LDA run on TiSnTeS₃, nanosheet finished: calculated band gap = 0.00 eV
r2SCAN run on RhCo3Ag3Pt (P-4m2) finished: density of states within about 0.2 eV of the Fermi level = 1.001 states/eV per atom, spin polarisation near the Fermi level = -76.20 %, largest spin moment on one atom = 2.247 μB
M08-HX run on Sn₂TeSe₆ (P3̄1m, No. 162) finished: calculated band gap = 2.67 eV
SevenNet-0 (machine-learned potential) run on USn₃ (P4/mmm, No. 123) finished: volume = 24.9 Å³/atom; vs measured: USn3 (Pm-3m): volume = 24.75 Å³/atom (diffraction)
HSE06 run on MgGa₂O₄ (Cmce, No. 64) finished: calculated smallest direct gap = 3.805 eV
HSE06 run on ordered IrAsTe₀.₂₅S₀.₇₅ (R3, No. 146) finished: calculated smallest direct gap = 2.396 eV, median energy of the optical transitions = 5.207 eV
HSE06 run on ordered CsHgBrI₁.₅Cl₀.₅ (Pm, No. 6) (remark: doubtful: it relaxed to a cell whose proportions differ from the given one's by over 8%) finished: calculated band gap = 3.38 eV
AM05 run on RuGe (P6/mmm, No. 191), on the lattice of FeGe finished: net moment = 0.14 μB/atom
HSE06 run on BaIrSiO₆ (P312, No. 149) (remark: doubtful: it includes the strain energy of another functional's geometry) finished: energy of formation = -1.88 eV/atom
MACE-MPA-0 (machine-learned potential) run on WCo₅ (Cmmm, No. 65) finished: shear modulus (Hill average) = 125.9 GPa, Young's modulus (Hill average) = 318.1 GPa, Poisson's ratio (Hill average) = 0.263, longitudinal speed of sound in a polycrystal = 5.800 km/s, transverse speed of sound in a polycrystal = 3.290 km/s, elastic Debye temperature = 484.1 K
r2SCAN run on FeCo₃Pd₃ (Imm2, No. 44), at 12 GPa (remark: doubtful: the cell's symmetry or starting geometry may have kept it from a lower structure) finished: volume = 12.3 Å³/atom
r2SCAN run on GaGe (F4̄3m, No. 216) finished: calculated band gap = 0.00 eV
PBEsol run on IrCo₂Ni₂Si₁₀ (R3m, No. 160) finished: volume = 13.2 Å³/atom
MACE-MPA-0 (machine-learned potential) run on Mo6MnFeAl4C4 (Cm), +2.4% uniaxial strain along [010] finished: volume = 12.7 Å³/atom
r2SCAN+D3(BJ) run on C₁₂H₈N₂O₄ (P1̄, No. 2) finished: lattice constant a = 3.617 Å, lattice constant b = 6.342 Å, lattice constant c = 10.71 Å, density = 1.695 g/cm³, mean distance to the nearest neighbour = 1.159 Å; vs measured: a = 3.738, b = 6.393, c = 10.779 Å (single crystal, 298 K, single-crystal X-ray diffraction, on the paper's own axes)
r2SCAN run on Y3NiIn5 (P-62m) (remark: without LO-TO splitting) finished: top optical phonon = 170 cm-1
HSE06+D3 run on ordered Ga₀.₈₇₅Al₀.₁₂₅Se₀.₆₂₅S₀.₃₇₅ (P3m1, No. 156), +6.75% shear strain between [1-100] and [11-20] finished: calculated smallest direct gap = 2.236 eV, energy relative to the unstrained cell = 13.80 meV/atom, shear stress = 2.668 GPa
DD-r2SCANH run on BN (P-6m2), +3% uniaxial strain along [1-100] finished: calculated smallest direct gap = 6.734 eV; vs measured: BN (hexagonal (layered), P63/mmc): smallest direct gap = 6.42 eV (film, 300 K, photocurrent excitation spectroscopy)
PBEsol+DMFT run on CoPtPdNi5 (P4/mmm), +1% uniaxial strain along [110] finished: largest lasting moment of a d shell in the paramagnet = 1.577 μB, largest instantaneous moment of a d shell = 1.863 μB
r2SCAN run on LaZnAl₂Si (I4mm, No. 107) finished: density of states within about 0.2 eV of the Fermi level = 0.473 states/eV per atom
PET-MAD-S 1.6 (machine-learned potential) run on IrHgS₄ (P2/m, No. 10) finished: shear modulus (Hill average) = 31.55 GPa, Young's modulus (Hill average) = 79.98 GPa, Poisson's ratio (Hill average) = 0.267, longitudinal speed of sound in a polycrystal = 3.694 km/s, transverse speed of sound in a polycrystal = 2.082 km/s, elastic Debye temperature = 254.8 K
OFR2 run on ordered TiW₀.₅Mo₀.₅Cr (C2/m, No. 12) finished: volume = 14.9 Å³/atom
WC run on K₂SF₂Cl₄ (I4/mmm, No. 139), on the lattice of K2SeF2Cl4 finished: mean electron mass = 0.97 m_e
PBEsol run on CoAgCu₅ (R3m, No. 160) finished: volume = 12.1 Å³/atom